Computed values

Q: What does HSE06 give for FeMo<sub>2</sub>Te<sub>4</sub> (No. 2)?
A: The ρ is 7.306 g/cm³, the mean nearest-neighbour distance is 2.578 Å, the lattice parameter along the a axis is 6.983 Å, the lattice parameter b is 6.985 Å, the cell length c is 7.119 Å and the average Fe-site bond length (9 nearest neighbors) is 2.635 Å.

Q: What does LDA give for Au2Pb (Fd-3m) (-0.5% biaxial strain in the (001) plane)?
A: The lowest ω<sub>opt</sub>(Γ) (< 0 if imaginary) is -34.41 cm⁻¹.

Q: What does SOGGA11 give for Ni3Ga (I4/mmm)?
A: The volume per atom is 12.3 Å^3/atom.

Task: estimate the HSE06+D3 result for HfSe3 (P21/m) (-1% uniaxial strain along [100]).
Answer: lattice parameter along the a axis 5.314 Å, lattice parameter b 3.714 Å, cell length c 9.610 Å, ρ 7.333 g/cm³, mean nearest-neighbour distance 2.521 Å and distance from selenium to the closest atom in its first coordination shell 2.342 Å
In the lab, HfSe3 (P21/m) shows a = 5.379 Å (295 K, powder X-ray diffraction, on the paper's own axes).

Q: What does PBEsol give for InSeF (No. 12)?
A: The electron band mass is 0.22 m_0.

Q: What does LDA give for rutile SnO<sub>2</sub> (-2.25% biaxial strain in the (100) plane, other dimensions held)?
A: The harmonic mean of the directional hole effective masses is 1.404 m_0, the strain energy per atom is 15.23 meV/atom and the average in-plane stress (σ<sub>xx</sub> + σ<sub>yy</sub>)/2 (tensile > 0) is -8.834 GPa.

Q: What does PET-OMAD-S (machine-learned potential) give for AgAlTiSe4 (I-4)?
A: The volume per atom is 25.3 Å^3/atom.

Q: What does MS1 give for L12 Pd<sub>3</sub>Fe (spins alternating (001) planes)?
A: The DOS near E<sub>F</sub> (about ±0.4 eV) is 0.840 states/eV per atom, the maximum local spin moment is 3.541 Bohr magnetons and the E − E<sub>FM</sub> (reference started ferromagnetic) is 63.18 meV per Fe atom.
When Pd3Fe (ordered AuCu3 type, Pm-3m) is measured, the ordered moment is 2.73 μB (for Fe).

Q: What does GW (G₀W₀@HSE06) give for ordered Zn<sub>0.5</sub>Hg<sub>0.5</sub>S<sub>0.5</sub>Se<sub>0.5</sub> (No. 156)?
A: The calculated bandgap is 1.50 eV.

Task: estimate the PBEsol+DMFT result for gamma′-Co<sub>3</sub>Ta.
Answer: largest persistent d-electron local moment in the paramagnet 0.213 Bohr magnetons, instantaneous d-shell moment (maximum over sites) 1.439 Bohr magnetons and quasiparticle mass renormalization 1.485

Q: What does r2SCAN+D3(BJ) give for C<sub>3</sub>H<sub>6</sub>NSb (No. 15) (at 2 GPa)?
A: The lowest ω<sub>opt</sub>(Γ) (< 0 if imaginary) is 36.89 cm⁻¹.

Task: estimate the PBEsol result for Hg<sub>2</sub>PdK<sub>2</sub>Cl<sub>8</sub> (No. 12).
Answer: volume per atom 26.3 Å^3/atom